Calculated properties

MACE-MPA-0 (machine-learned potential) gives CuFe2Hf3 (space group P4/mmm) a heat of formation of -0.26 eV/atom.
LAK gives RuO2 (space group Pa-3) an average DOS within approximately ±0.4 eV of the Fermi level of 0.511 states/eV per atom.
PET-OMat-S+D3(BJ) (machine-learned potential) predicts that Al3As2Sb (space group P31m) has a heat of formation of -0.27 eV/atom.
HSE06 gives SnCdTlKTe4 (space group I222) a calculated minimum direct band gap of 1.874 eV.
AM05 predicts that CuNiO2 (space group C2/c) has an average DOS within approximately ±0.2 eV of the Fermi level of 0.407 states/eV per atom, a spin polarization near the Fermi level of 41.10 % and a maximum local spin moment of 0.664 Bohr magnetons.
MGGAC predicts that A15 AlMo3 (space group Pm-3n) (+2.25% (111) biaxial strain) has a calculated bandgap energy of 0.00 eV. Experimentally, unstrained AlMo3 (A15, Pm-3n) has a band gap of 0 eV (a metal, no gap).
PET-OMat-S (machine-learned potential) predicts that In3Cu4Pd (space group P3m1) has a bulk modulus of 77 GPa.
r2SCAN predicts that NiInLi2F8 (space group Cmmm) has a maximum local spin moment of 0.905 Bohr magnetons.
LDA predicts that La2GeBr2 (space group R-3m) has a calculated minimum direct band gap of 0.421 eV.
HSE06 gives AuNb (space group P4/mmm) ((001) biaxial strain, ε_∥ = +2%, ε_⊥ = 0) a calculated bandgap energy of 0.00 eV.
r2SCAN predicts that Cd5MgS5Se (space group Cm) has a mean Mg-site bond distance (CN = 4) of 2.486 Å.
HSE06 gives Gd2C (space group R-3m) (-2% uniaxial strain along [0001]) an average DOS within approximately ±0.2 eV of the Fermi level of 0.327 states/eV per atom, a spin polarization near the Fermi level of 9.94 %, a maximum local spin moment of 7.182 Bohr magnetons, an E_strained − E_unstrained of 1.591 meV/atom and a σ (uniaxial, tension positive) of -1.342 GPa.
LDA gives HfZrNb2Ga2 (space group P4/nmm) (remark: doubtful: it includes the strain energy of another functional's geometry) a heat of formation of -0.43 eV/atom.
r2SCAN predicts that Al3Co3Nb2 (space group P4mm) (uniaxially strained by +1.5% along [110]) has an avg. transverse strain ε_T of -0.366 %.
r2SCAN predicts that hexagonal InGaO3 (space group P63/mmc) (+1.12% shear strain between [11-20] and [0001]) has a calculated bandgap energy of 2.16 eV. When unstrained InGaO3 (β-Ga2O3 type, C2/m) is measured, the band gap is 3.3 eV (approximate).
HSE06 predicts that Cd4RhLa2Ge2 (space group I4/mmm) (remark: doubtful: it includes the strain energy of another functional's geometry) has a heat of formation of -0.51 eV/atom.
r2SCAN+D3(BJ) predicts that Pt2Hf2S3Se5 (space group P3m1) has a heat of formation of -1.08 eV/atom.
MACE-MPA-0 (machine-learned potential) predicts that In2Sr3O6 (space group I4/mmm) has an average volume per atom of 16.4 Å³ per atom.
r2SCAN predicts that AlPtO4 (space group P-421m) has an average volume per atom of 9.9 Å³ per atom.
PBEsol+DMFT gives Cu7Co (space group P-6m2) (cell parameters taken from Cu7Ag) a largest long-lived d-shell local moment in the paramagnetic state of 1.396 Bohr magnetons, a largest instantaneous d-shell magnetic moment of 1.750 Bohr magnetons and a mass enhancement factor of 3.318.
PET-MAD-S 1.6 (machine-learned potential) gives VRh3 (space group Pm-3m) (-0.8% biaxial strain in the (001) plane) an average volume per atom of 13.3 Å³ per atom. Experimentally, unstrained VRh3 (Pm-3m) has a volume of 13.55 Å³/atom (diffraction).
WC gives rock-salt cadmium(II) selenide (shear strain of +1.8% between the [110] and [001] directions) an average DOS within approximately ±0.2 eV of the Fermi level of 0.312 states/eV per atom, a mean magnitude of the group velocity on the Fermi surface of 4.223 10⁵ m/s, an E_strained − E_unstrained of 0.601 meV/atom and a τ of 0.477 GPa.
LDA gives Ag2GeSSe2 (space group Cmc21) (-2.4% biaxial strain in the (001) plane) an average DOS within approximately ±0.4 eV of the Fermi level of 0.099 states/eV per atom.
LDA predicts that SnZnO2 (space group P21/m) (at 15 GPa) (remark: doubtful: the gap is so narrow that the bands may be crossed or inverted) has a calculated bandgap energy of 0.11 eV.